We ran LDA on alpha-NiS (space group P63/mmc) (-1.2% biaxial strain in the (0001) plane) (remark: without LO-TO splitting) and found that its top zone-centre optical mode is 313 cm⁻¹. When unstrained NiS (R3m) is measured, the highest zone-centre phonon is 370 cm⁻¹ (Raman).
We ran PBE on Al₂As₃In (space group No. 156) (remark: doubtful: it includes the strain energy of another functional's geometry) and found that its E_f is 0.1 eV/atom.
When RuW (space group No. 123) (lattice parameters set to NbRu values) is calculated with PW91, the N(E) within ~0.2 eV of E_F is 1.394 states/eV per atom and the Fermi velocity averaged over the Fermi surface is 3.983 10⁵ m/s.
When CoGe₂Ni₃Si₂ (space group No. 6) (under uniaxial strain of +3% in the [010] direction) is calculated with r2SCAN, the N(E) within ~0.2 eV of E_F is 0.285 states/eV per atom.
When HfVO4 (space group Pmc21) is calculated with r2SCAN, the net magnetization is 0.2 μ_B/atom.
When Au₄CeSi₂ (space group No. 65) (+1.5% (100) biaxial strain) is calculated with PBE, the atomic volume is 19 Å³/atom.
We ran PBEsol on Hf3ZrO8 (space group P1) (+0.75% shear strain between [010] and [001]) and found that its ΔE vs. the undeformed cell is 0.199 meV/atom and its τ is 0.755 GPa.
When AlC₂Hf (space group No. 166) is calculated with PBE, the E_f is -0.1 eV/atom.
When ordered PbHf₀.₅Ti₀.₅O₃ (space group No. 25) (+0.5% (100) biaxial strain) is calculated with SevenNet-0+D3(BJ) (machine-learned potential), the ΔE vs. the undeformed cell is 0.451 meV/atom and the ⟨σ_∥⟩ (tension positive) is 1.042 GPa.
When MoSe₈V₃ (space group No. 12) (-2.4% (001) biaxial strain) is calculated with r2SCAN, the net magnetization is 0.4 μ_B/atom.
When trirutile Cr₂O₆W (nonmagnetic calculation) is calculated with PBEsol, the N(E) within ~0.4 eV of E_F is 0.694 states/eV per atom and the E − E(FM start) is 568.7 meV per Cr atom.
When Ga₄InN₂Sb₃ (space group No. 160) is calculated with PET-OMat-S (machine-learned potential), the C11 is 52.09 GPa, the C12 is 57.66 GPa, the C13 is 38.00 GPa, the C33 is 106.3 GPa and the C44 is 19.59 GPa.
When AgNaO₆Rb₂Ti₂ (space group No. 5) (shear strain of +4.5% between the [001] and [010] directions) is calculated with r2SCAN (remark: doubtful), the hole conductivity effective mass (directional harmonic mean) is 5.701 mₑ.
We ran MACE-MPA-0+D3(BJ) (machine-learned potential) on Se (space group P3221) and found that its atomic volume is 30 Å³/atom. In experiments on Se (P21/c), the volume is 29.25 Å³/atom (150 K, diffraction).
We ran PBE+U on Al₂Cr₂K₂O₇ (space group No. 164) and found that its E_f is -2.4 eV/atom.
When a freestanding sheet of molybdenum(IV) sulfide (MoS₂) is calculated with MACE-MPA-0+D3(BJ) (machine-learned potential), the softest optical mode frequency at q = 0 (negative if unstable) is 259.6 cm⁻¹.
We ran LDA on CoMnS₂ (space group No. 166) (under uniaxial strain of +2% in the [0001] direction) and found that its N(E) within ~0.2 eV of E_F is 0.797 states/eV per atom, its Fermi velocity averaged over the Fermi surface is 2.831 10⁵ m/s, its spin polarization around the Fermi energy is -47.03 % and its max. atomic spin moment m_s is 3.671 μB.
We ran PBEsol on Zr2CrB2 (space group P4/mbm) (spins ferromagnetic) and found that its calculated electronic band gap is 0.0 eV.
We ran r2SCAN on ordered PtGe₀.₅Si₀.₅ (space group No. 31) and found that its N(E) within ~0.2 eV of E_F is 0.229 states/eV per atom.
When LiSbZr2O6 (space group C2/m) is calculated with PBE (remark: doubtful: it includes the strain energy of another functional's geometry), the E_f is -2.5 eV/atom.
We ran r2SCAN on Sn5Ge11 (space group Pm) (+1.6% biaxial strain in the (001) plane, other dimensions held) and found that its ΔE vs. the undeformed cell is 5.531 meV/atom and its ⟨σ_∥⟩ (tension positive) is 2.186 GPa.
We ran PBEsol on Al₄Co₂MnNi (space group No. 65) (Cmmm ordering, 71% unlike pairs) and found that its net magnetization is 0.1 μ_B/atom.
We ran PBE+D3(BJ) on MgCd2HgS4 (space group Cm) and found that its calculated lowest direct bandgap is 1.110 eV.
When HgZn2Sn3P6 (space group P-4m2) (+3% biaxial strain in the (001) plane) is calculated with HSE06, the calculated lowest direct bandgap is 0.575 eV.
We ran PBE+U on CrCu₂F₇Mg (space group No. 74) and found that its net magnetization is 0.3 μ_B/atom.
When bismuth antimonide (BiSb) (space group No. 194) is calculated with MS2, the E_f is 0.1 eV/atom.
When CrHfO₄ (space group No. 14) is calculated with PBE+U, the max. atomic spin moment m_s is 2.130 μB.
When GeSi₂ (space group No. 12) (-4.5% (001) biaxial strain) is calculated with GFN1-xTB (tight binding), the atomic volume is 21 Å³/atom.
When Au₂Ba₃ (space group No. 148) (pressure: 1 GPa) is calculated with PBEsol, the calculated electronic band gap is 0.0 eV.
We ran PBEsol on HfN₄NbTi₂ (space group No. 10) (pressure: 12 GPa) and found that its N(E) within ~0.2 eV of E_F is 0.391 states/eV per atom.
When Ge₂N₄Sn (space group No. 74) (+2% (001) biaxial strain) is calculated with PET-OMAD-S (machine-learned potential), the atomic volume is 11 Å³/atom.
When AsMn2SbO6 (space group R3m) is calculated with PBEsol, the N(E) within ~0.2 eV of E_F is 0.149 states/eV per atom, the spin polarization around the Fermi energy is 100 % and the max. atomic spin moment m_s is 3.271 μB.